First-principles data

r²SCAN gives Co2CrNb in Cmcm (NM calculation) a theoretical density of 8.90 g/cm^3, an atomisation energy per atom of 4.60 eV per atom and a Fermi-level density of states of 1.375 per eV per atom.
r²SCAN+U predicts that MnSrO3 in P63/mmc has a largest site-resolved magnetic moment of 2.51 μB, a saturation magnetisation μ_0M_s of 0.00 T and a FM stabilisation energy against the most favourable competing order of -68 meV per magnetic atom. In the lab, MnSrO3 (Pm-3m) shows an ordered moment of 2.6 μB (for Mn, 77 K, neutron diffraction).